Electron mobility at 300 K, by material and method

zinc-blende GaSb (F-43m)
- calculated, PBEsol on HSE06 bands + spin-orbit coupling: 34500 cm²/(V s)
- lab: 0.5 m²/(V s), or 5000 cm²/(V s) (300 K, pure)
- lab: 4000 cm²/(V s) (cubic, 300 K)

hexagonal InN
- calculated, PBEsol on HSE06 bands + spin-orbit coupling: 4975 cm²/(V s)
- lab: 3200 cm²/(V s) (wurtzite)

4H-SiC
- calculated, PBEsol on HSE06 bands + spin-orbit coupling: 1241 cm²/(V s)
- lab: 400 cm²/(V s) (4H, 1e+18 carriers per cm³, approximate value)
- lab: 1000 cm²/(V s) (4H)
- lab: 900 cm²/(V s) (4-layer polytype, 300 K, handbook's upper value for pure samples)
- lab: 980 cm²/(V s) (4H, 298 K)

chalcopyrite ZnSiP2 (I-42d)
- calculated, PBEsol on HSE06 bands + spin-orbit coupling: 602.3 cm²/(V s)
- lab: 100 cm²/(V s) (chalcopyrite)

wurtzite ZnO (P63mc)
- calculated, PBEsol on HSE06 bands + spin-orbit coupling: 313.4 cm²/(V s)
- calculated, AMSET in r2SCAN: 363 cm²/(V s)
- lab: 200 cm²/(V s) (zincite, lattice mobility)

beta-Mg2Si
- calculated, PBEsol on HSE06 bands + spin-orbit coupling: 526.2 cm²/(V s)
- lab: 350 cm²/(V s) (single crystal, 300 K, Hall mobility)
- lab: 400 cm²/(V s) (antifluorite)
- lab: 405 cm²/(V s) (300 K, Hall mobility)
- lab: 406 cm²/(V s) (single crystal, 8e+16 carriers per cm³, 298 K, Hall mobility, n-type)

rock-salt PbTe (Fm-3m)
- calculated, AMSET without the carriers' screening of phonons (r2SCAN's bands fitted to HSE06's, with spin-orbit coupling): 1456 cm²/(V s)
- lab: 1620 cm²/(V s) (NaCl type)
- lab: 0.16 m²/(V s), or 1600 cm²/(V s) (NaCl type, 300 K, approximate value)

half-Heusler LiZnAs
- calculated, PBEsol on HSE06 bands + spin-orbit coupling: 798.2 cm²/(V s)
- lab: 4.8 cm²/(V s)

3C-SiC (F-43m)
- calculated, PBEsol on HSE06 bands + spin-orbit coupling: 2053 cm²/(V s)
- lab: 950 cm²/(V s) (zincblende, 298 K)
- lab: 0.1 m²/(V s), or 1000 cm²/(V s) (β, 300 K, intrinsic)
- lab: 800 cm²/(V s) (295 K, Hall mobility)
- lab: 980 cm²/(V s) (3C, 1e+16 carriers per cm³, 300 K, Hall mobility, n-type)

Se (P3121)
- calculated, PBEsol on HSE06 bands + spin-orbit coupling: 534 cm²/(V s)
- lab: 2 cm²/(V s) (293 K)

chalcopyrite ZnSiAs2 (I-42d)
- calculated, AMSET without the carriers' screening of phonons (r2SCAN's bands fitted to HSE06's, with spin-orbit coupling): 543 cm²/(V s)
- calculated, PBEsol on HSE06 bands + spin-orbit coupling: 412.1 cm²/(V s)
- lab: 40 cm²/(V s) (1e+09 carriers per cm³, 298 K, n-type, non-stoichiometric)

monoclinic Ga2O3
- calculated, AMSET (r2SCAN's bands fitted to HSE06's, with spin-orbit coupling): 209 cm²/(V s)
- lab: 180 cm²/(V s)